Calculated properties

6H-LiBa3Ir2O9 | r2SCAN meta-GGA | compression modulus 89 GPa
Sr3AlHO4 (space group I4/mcm, tetragonal) | an estimate of Ce³⁺'s light (r²SCAN+U ΔSCF and a learned potential's force constants, scaled to measurement) | est. Ce(III) 5d-to-4f transition energy in emission 3.07 eV
Hg16Cd15TcO16Se16 (space group P1, triclinic) | r2SCAN meta-GGA | magnetic moment per atom 0.0 Bohr magnetons per atom
Pd5CdP (space group P4/mmm, tetragonal) | r2SCAN meta-GGA | E_f -0.5 eV/atom
Ac2SnI2 (space group R-3m, rhombohedral) | r2SCAN meta-GGA | volume per atom 46 A^3/atom
CaZrV2O8 (space group I-4m2) | r²SCAN, of the electrons alone, at long wavelengths | double refraction 0.225 | optical index n 2.096
Sr4Ga6O12Te (space group I-43m, cubic) | r2SCAN meta-GGA | E_f -2.4 eV/atom
BaFe2(PO4)2 (space group P21/c) | r²SCAN+U | largest atom-resolved magnetic moment 3.43 μB | saturation magnetization 0.00 T | energy gain of the FM state over the most stable alternative spin configuration -3 meV per magnetic atom; vs experimental value: BaFe2(PO4)2 (R-3): ordered moment 5 μB (for Fe, powder neutron diffraction)
Ti2MoIr (space group Fm-3m, cubic) | r²SCAN+rVV10 | magnetic moment per atom 0.0 Bohr magnetons per atom
LaNiB3O7 (space group Cmme, orthorhombic), neutral V_O | r²SCANh | change in net spin moment caused by a single vacancy 0.00 μB
Ca2Fe2Ni15 (space group R-3m, rhombohedral) | r2SCAN meta-GGA | largest atom-resolved magnetic moment 3.05 μB | saturation magnetization 0.72 T | abs(P(EF)) 67 % | energy gain of the FM state over the most stable alternative spin configuration 20 meV per magnetic atom
Li2Sr2Nb3O10 (001) (space group I4/mmm, tetragonal) | r²SCAN+rVV10 | work function φ 2.5 eV